Computed values

monoclinic ordered In0.5Ga0.5P0.5Sb0.5 (Cm, no. 8) by PBEsol => average volume per atom 26.8 Å3/atom
tetragonal As3 Rb1 Zn4 (P4/mmm, no. 123), -1.5% biaxial strain in the (001) plane by r2SCAN => theoretical smallest direct gap 0.462 eV [measured: unstrained As3 Rb1 Zn4 (P4/mmm): band gap 0.58 eV (polycrystal, Arrhenius fit of intrinsic resistivity above 595 K)]